Formula & Space group & Case & Functional & Result & measured \\
\hline
BiSbSe$_3$ & - & 2D sheet & PBE+D3(BJ) & a 4.063 Å; mean NN distance 2.859 Å; geometric thickness (center to center of the outermost atoms) 6.972 Å & - \\
BP & - & 2D sheet, bilayer, 0° twist, B atop B & r2SCAN+rVV10 & a 3.198 Å; mean NN distance 1.847 Å; geometric thickness (center to center of the outermost atoms) 4.164 Å; vertical separation of the two layer centers 4.162 Å & - \\
Sb$_2$Se$_2$Te & - & 2D sheet, bilayer, 0° twist, Se atop Se & PBE+D3(BJ) & a 4.092 Å; mean NN distance 2.908 Å; geometric thickness (center to center of the outermost atoms) 16.57 Å; vertical separation of the two layer centers 9.612 Å & - \\
PbBr$_2$ & - & 2D sheet, bilayer, 0° twist, Br atop Br & rev-vdW-DF2 & a 4.382 Å; mean NN distance 3.056 Å; geometric thickness (center to center of the outermost atoms) 10.65 Å; vertical separation of the two layer centers 7.221 Å & - \\
WS$_2$ & - & 2D sheet, bilayer, 180° twist, S on top of S & PBE+D3(BJ) & a 3.157 Å; mean NN distance 2.409 Å; geometric thickness (center to center of the outermost atoms) 9.793 Å; vertical separation of the two layer centers 6.641 Å & - \\
HfSSe & - & 2D sheet, bilayer, 180° twist, S on top of S & PBE+D3(BJ) & a 3.665 Å; mean NN distance 2.582 Å; geometric thickness (center to center of the outermost atoms) 9.064 Å; vertical separation of the two layer centers 6.032 Å & - \\
rutile VO$_2$ & P4$_2$/mnm & - & DFT (PBEsol) & a 4.540 Å; c-axis lattice parameter 2.806 Å; ρ 4.763 g/cm³; mean NN distance 1.907 Å; mean bond length at the V site for 6-fold coordination 1.911 Å & a = 4.53, c = 2.869 Å (rutile, tetragonal high-temperature phase), density 4.65 g/cm³ (tetragonal, theoretical density) \\
calcite-type GaBO$_3$ & - & - & DFT (PBEsol) & a 4.590 Å; c-axis lattice parameter 14.17 Å; ρ 4.952 g/cm³; mean NN distance 1.505 Å; mean bond length at the Ga site for 6-fold coordination 1.996 Å & a = 4.566, c = 14.176 Å (single crystal, 100 K, single-crystal X-ray diffraction) \\
AsSbSe2Te & - & sheet, two layers, turned 180°, Se over As & PBE+D3(BJ) & a 3.962 Å; mean NN distance 2.773 Å; geometric thickness (center to center of the outermost atoms) 16.55 Å; vertical separation of the two layer centers 9.596 Å & - \\
orthorhombic AuNa$_2$As & Cmcm & - & DFT (PBE) & a 8.919 Å; unit-cell parameter b 7.101 Å; c-axis lattice parameter 5.862 Å; ρ 5.687 g/cm³; mean NN distance 2.769 Å; mean bond length at the Na site for 15-fold coordination 3.407 Å & a = 8.871 Å (on the paper's own axes) \\
ordered In$_{0.5}$Ga$_{0.5}$Te & - & 2D sheet & PBE+D3(BJ) & a 4.181 Å; mean NN distance 2.692 Å; geometric thickness (center to center of the outermost atoms) 5.323 Å & - \\
FeI$_2$ & - & 2D sheet, bilayer, 0° twist, I atop I & rev-vdW-DF2 & a 3.955 Å; mean NN distance 2.802 Å; geometric thickness (center to center of the outermost atoms) 10.60 Å; vertical separation of the two layer centers 7.349 Å & - \\